{"formula": "beta-germanium telluride", "xc": "r2SCAN+rVV10", "bulk modulus [GPa]": 56, "expt.": "GeTe (rhombohedral, R3m): bulk modulus = 38.7 GPa (ceramic, 300 K, derived from ultrasonic sound velocities)"}
{"formula": "indium monosulfide", "sg": "I4/mmm", "xc": "r²SCAN", "bulk modulus [GPa]": 66}
{"formula": "rock-salt PbTe", "sg": "Fm-3m", "xc": "r2SCAN+rVV10", "bulk modulus [GPa]": 45, "expt.": "bulk modulus = 41.3 GPa (cubic, from single-crystal elastic constants)"}
{"formula": "ThAu₂Ge₂", "sg": "I4/mmm", "xc": "r²SCAN", "bulk modulus [GPa]": 118}
{"formula": "LaCdTl", "sg": "P63/mmc", "xc": "r²SCAN", "bulk modulus [GPa]": 51}
{"formula": "Y₄C₅", "sg": "Pbam", "xc": "r²SCAN", "remark": "In frozen waves, with the same functional and other k-points, the mode nearest to the one at 155i cm⁻¹ lies at 142i, so that frequency is doubtful; In frozen waves, with the same functional and other k-points, the mode nearest to the one at 125i cm⁻¹ lies at 142i, so that frequency is doubtful", "bulk modulus [GPa]": 104}
{"formula": "GdMoO₄", "sg": "I4₁/amd", "xc": "r2SCAN+U", "bulk modulus [GPa]": 130}
{"formula": "tellurium dioxide", "sg": "Pmc2₁", "xc": "r2SCAN+rVV10", "bulk modulus [GPa]": 34, "expt.": "TeO2 (tetragonal, P41212): bulk modulus = 43.73 GPa (298 K, adiabatic, Hill average from single-crystal constants, ultrasonic pulse)"}